Simulation summary

When In2SeS in P4/mmm is calculated with GGA-PBEsol, the computed VBM–CBM gap is 0.00 eV.
We ran HSE06@PBE on the (10-10) facet of InAlS3 in #194 (t_film = 10.2 Å) and found that its computed VBM–CBM gap is 2.01 eV.
When In4Ga2Al2Sb5As3 in #6 is calculated with GGA-PBE, the computed VBM–CBM gap is 0.00 eV.
As measured, bulk MgTe (phase not stated) has a band gap of 3.49 eV. When the (10-10) facet of NiAs-type magnesium telluride in #194 (t_film = 10.9 Å) is calculated with LDA, the computed VBM–CBM gap is 1.10 eV.
When a film, in (11-20) orientation, of nickel monoaluminide (NiAl) (film thickness ~8 Å, {110}-oriented with respect to the parent cubic axes) is calculated with GGA-PBE, the computed VBM–CBM gap is 0.00 eV.
We ran LDA on the (110) facet of thortveitite-type indium disilicate (t_film = 15.6 Å) and found that its computed VBM–CBM gap is 2.14 eV.
In the lab, MgZn3O4 (alloy, P63mc) shows a band gap of 3.83 eV (film, optical absorption). When the (010) surface of MgZn3O4 in Cm (4.9 Å film) is calculated with HSE06@PBE, the computed VBM–CBM gap is 3.63 eV.
When MgCd2ZnS4 in #156 is calculated with HSE06@PBE, the computed VBM–CBM gap is 2.55 eV.
Experimentally, InGaS3 (P61) has a band gap of 2.73 eV (imaging spectroscopic ellipsometry). We ran RPBE on InGaS3 in #155 and found that its computed VBM–CBM gap is 0.49 eV.
We ran PBE0 on CsRbSnBr3I3 in #5 and found that its computed VBM–CBM gap is 1.88 eV.
When Zn2SSe in #115 is calculated with GW (G0W0@PBE), the computed VBM–CBM gap is 2.66 eV.
In experiments on Sr2MgWO6 (I4/m), the optical gap is 3.6 eV (at room temperature, from the onset of optical absorption). We ran GGA-PBE on strontium magnesium tungstate (Sr2MgWO6) in #87 and found that its computed VBM–CBM gap is 3.07 eV.
We ran GGA-PBE on the (11-20) surface of MgCdSe2 in P3m1 (8.6 Å film) and found that its computed VBM–CBM gap is 2.06 eV.
Measurements on bulk Pd (Fm-3m) find a band gap of 0 eV (a metal, no gap). When the (110) facet of palladium (Pd) (t_film = 5.5 Å) is calculated with PBE+rVV10L, the computed VBM–CBM gap is 0.00 eV.
When CaRh2O4 in #227 is calculated with HSE, the computed VBM–CBM gap is 3.14 eV.
When the (11-20) facet of Zn3SSe2 in #156 (t_film = 6.0 Å) is calculated with GLLB-SC, the computed VBM–CBM gap is 3.61 eV.
When Pb2SnS2Se in #5 is calculated with LAK, the computed VBM–CBM gap is 1.04 eV.
When CrPCl in #156 is calculated with HSE, the computed VBM–CBM gap is 1.22 eV.
Experimentally, Si0.5Ge0.5 (alloy, amorphous) has an optical gap of 1.45 eV (film, hydrogenated a-Si,Ge:H, about 50 at.% Ge, glow discharge, Tauc plot). When the (100) surface of SiGe in Pnma (16.3 Å film, hydrogen-capped) is calculated with HSE, the computed VBM–CBM gap is 1.15 eV.
As measured, C (P63/mmc) has a band gap of 0.0 eV (graphite, 0 K). When 2H graphite (carbon) is calculated with vdW-DF2, the computed VBM–CBM gap is 0.00 eV.
We ran revPBE on the (100) facet of BeZnSnGeP4 in #82 (t_film = 13.5 Å) and found that its computed VBM–CBM gap is 0.15 eV.
We ran GGA-PBE on MgZn2Te3 in #156 and found that its computed VBM–CBM gap is 1.22 eV.
When Cd2TeSe in #123 is calculated with GGA-PBEsol, the computed VBM–CBM gap is 0.00 eV.
We ran HSE on the (11-20) facet of Na3Cl2Br in #187 (t_film = 4.0 Å) and found that its computed VBM–CBM gap is 5.96 eV.